DFT results

MACE-MPA-0 (machine-learned potential) run on ordered InP0.5Sb0.5 (P3m1) finished: elastic constant C44 = 17.93 GPa
DFT-LDA run on ordered Hf0.5Zr0.5O2 (P-4m2), cell parameters taken from HfTiO4 finished: avg. NN distance r_NN = 2.039 angstrom, mean bond length between the Zr site and its 4 nearest neighbours = 2.043 angstrom
SevenNet-l3i5 (machine-learned potential) run on gallium aluminum nitride (GaAl5N6) (P31m) finished: bulk modulus B = 192 GPa
MACE-MPA-0 (machine-learned potential) run on TiW (Cmmm), -1% biaxial strain in the (001) plane finished: lowest zone-center optical phonon frequency (negative if imaginary) = 139.3 1/cm
AM05 run on Mg2ZrTiO6 (P4/mmm) finished: isotropic shear modulus μ (Hill approximation) = 78.15 GPa, Young's modulus (Voigt–Reuss–Hill average) = 204.3 GPa, elastic constant C11 = 278.3 GPa, elastic constant C12 = 166.1 GPa, elastic constant C13 = 89.75 GPa
PET-OMat-S (machine-learned potential) run on zirconium titanium vanadium nitride (ZrTi4V2N7) (R3m) (remark: without LO-TO splitting) finished: highest phonon wavenumber at q = 0 (without LO–TO splitting) = 587 1/cm
LAK run on tin silicide (SnSi2) (Imm2) finished: mean atomic volume = 25 Å³/atom
r2SCAN+D3(BJ) run on NbS7SeW3 (P3m1) finished: calculated band gap = 0.0 eV
GGA-PBE run on Pd3PtGe2Si2 (Pm) finished: mean bond length between the Pt site and its 6 nearest neighbours = 2.554 angstrom
PET-OMat-S (machine-learned potential) run on Br3IPb4Si (P-43m) finished: lowest zone-center optical phonon frequency (negative if imaginary) = -44.62 1/cm
PET-MAD-S 1.6 (machine-learned potential) run on yttrium scandium gallium nitride (YSc2GaN4) (P4/mmm), (001) in-plane biaxial strain of +0.75% finished: mean atomic volume = 12 Å³/atom
PBE+D3(BJ) run on ordered GaSe0.5S0.5 (P-6m2), (0001) in-plane biaxial strain of -1.5% finished: calculated band gap = 1.4 eV
GGA-PBEsol run on zirconium vanadium nitride (ZrV2N3) (Immm) finished: formation energy = -1.4 eV per atom
HSE06@PBE run on GeN4Si2 (Pm), +2.25% [001]/[010] shear strain finished: calculated E_g^dir = 5.290 eV
r2SCAN+rVV10 run on 1T-PtSe2 (P-3m1) (remark: doubtful: it includes the strain energy of another functional's geometry) finished: formation energy = -0.4 eV per atom
GGA-PBEsol run on Ge3O12Pb3W (R3), (0001) in-plane biaxial strain of -2% finished: E_strained − E_unstrained = 2.242 meV atom⁻¹, half-trace of the in-plane stress tensor (compression negative) = -0.887 GPa
GGA-PBEsol run on W-Al compound WAl (Imma) finished: density = 11.54 g cm⁻³, avg. NN distance r_NN = 2.658 angstrom, unit cell dimension a = 3.394 angstrom, lattice parameter b = 4.287 angstrom, c-axis length = 8.337 angstrom, mean bond length between the W site and its 12 nearest neighbours = 2.804 angstrom
PET-OMat-S (machine-learned potential) run on CoFeGeSi (P2_1) finished: bulk modulus B = 177 GPa
revTPSS run on zinc phosphide (Zn3P2) (Pn-3m) finished: DOS within ~0.2 eV of E_F = 0.102 states/eV per atom
SevenNet-l3i5+D3(BJ) (machine-learned potential) run on strontium scandium bismuth oxide (Sr2ScBiO6) (P4/mmm) finished: elastic constant C44 = 44.60 GPa
SevenNet-l3i5+D3(BJ) (machine-learned potential) run on Na3LiS4 (P-3m1) finished: lowest zone-center optical phonon frequency (negative if imaginary) = 57.42 1/cm
GGA-PBE run on GaO8Si2V (I-4m2) finished: directionally averaged hole effective mass (harmonic mean) = 1.834 m_e
PET-OMat-S (machine-learned potential) run on bcc Fe (Im-3m), (111) in-plane biaxial strain of +1.5% finished: E_strained − E_unstrained = 4.583 meV atom⁻¹, half-trace of the in-plane stress tensor (compression negative) = 4.202 GPa
vdW-DF2 run on Co-Ag compound Co3Ag (P-6m2) finished: magnetic moment per atom = 1.2 μB/atom
PBEsol+U run on rutile O2V (P4_2/mnm) finished: D(E_F) = 0.482 states/eV per atom, spin polarization P close to the Fermi level = 100 %, largest single-site spin moment (m_max) = 1.105 μB
GGA-PBEsol run on In2AlP3 (I-4m2), on the lattice of In2AlAs3 finished: bulk modulus B = 43 GPa
PW91 run on TaSnSe2S2, sheet finished: DOS within ~0.2 eV of E_F = 0.365 states/eV per atom
PET-OMAD-S+D3(BJ) (machine-learned potential) run on ordered WS0.75Se1.25 (P3m1), P3m1-ordered, unlike-pair fraction 15% finished: mean atomic volume = 18 Å³/atom
PBEsol+D3 run on magnesium zinc sulfide (MgZn2S3) (P3m1) finished: directionally averaged hole effective mass (harmonic mean) = 0.436 m_e
GGA-PBEsol run on beta-quartz O2Si, -3.6% [1-100] uniaxial strain, lateral dimensions fixed finished: E_strained − E_unstrained = 11.45 meV atom⁻¹, uniaxial stress (tension positive) = -6.855 GPa
GGA-PBE run on cubic CaTiO3 (Pm-3m) finished: mean atomic volume = 12 Å³/atom [expt.: CaTiO3 (Pnma): volume = 11.17 Å³/atom (298 K, diffraction)]
GGA-PBEsol run on ZnSnSi2O7 (C2) (remark: without LO-TO splitting) finished: highest phonon wavenumber at q = 0 (without LO–TO splitting) = 1123 1/cm